Calculated properties

Within DFT (PBEsol), palladium(II) selenide (P63/mmc) is found to have a formation enthalpy of -0.30 eV atom⁻¹.
Within HSE06 hybrid DFT, WCrS2Se2 (P3m1) is found to have a calculated min. direct gap of 1.002 eV.
Within r2SCAN+SOC, BaCaTi2O6 (Fm-3m) (+0.75% biaxial strain in the (111) plane) is found to have a strain energy per atom of 1.650 meV/atom and a mean in-plane stress σ_∥ (positive = tensile) of 2.865 GPa.
PbSrHf2O6 (Pmm2) was studied in DFT (PBE) (remark: doubtful: it includes the strain energy of another functional's geometry), where its formation enthalpy equals -2.99 eV atom⁻¹.
Within r2SCAN+D3(BJ), ZrSnTe4 (P-3m1) is found to have an electronic density of states near the Fermi level (within about 0.2 eV) of 0.250 states/eV per atom.
Within PET-OMat-S (machine-learned potential), ordered In0.5Ga0.5N (P-4m2) (+5.4% shear, axes [110] and [001]) is found to have a softest optical mode frequency at q = 0 (negative if unstable) of 142.8 cm^-1.
AgCuO4 (Imma) (+2% uniaxial strain along [010]) was studied in DFT (PBE), where its electronic density of states near the Fermi level (within about 0.4 eV) equals 0.727 states/eV per atom, its degree of spin polarisation around E_F equals -2.82 %, its highest spin moment of any atom equals 0.070 μ_B, its strain energy per atom equals 1.725 meV/atom and its σ (uniaxial, tension positive) equals 2.097 GPa.
Cu3S4 (Fd-3m) was studied in SCAN, where its electronic density of states near the Fermi level (within about 0.4 eV) equals 0.780 states/eV per atom.
When TiN (Fm-3m) is measured, the volume is 9.51 Å³/atom (diffraction). titanium nitride was studied in PET-MAD-S 1.6 (machine-learned potential), where its mean atomic volume equals 9.5 Å³ per atom.
CsPbClI2 (Pmmm) was studied in DFT (PBE), where its formation enthalpy equals -1.26 eV atom⁻¹.
Within DFT (PBE), Al6S7 (P21/m) (remark: doubtful: it includes the strain energy of another functional's geometry) is found to have a formation enthalpy of -0.84 eV atom⁻¹.
ordered Sn0.125Ge0.875S0.25Se0.75 (Pm) (+1.6% biaxial strain parallel to (001), zero out-of-plane strain) was studied in DFT (PBEsol) (remark: doubtful), where its electron effective mass equals 0.26 m0.
Within PET-OMAD-S (machine-learned potential), Li2TaPO6 (P4/m) is found to have a K_0 of 188 GPa.
Within DFT (PBEsol), NaCO2 (P21/c) (+0.5% uniaxial strain parallel to [010]) (remark: doubtful) is found to have a directionally averaged hole effective mass (harmonic mean) of 5.644 m0.
Within DFT-LDA, Sc2GaAlO6 (R3) is found to have a mean atomic volume of 10.1 Å³ per atom.
ordered Si0.5Sn0.5 (P63mc) was studied in DFT (PBE), where its relative energy E_rel (reference: R3m structure) equals -29.30 meV/atom.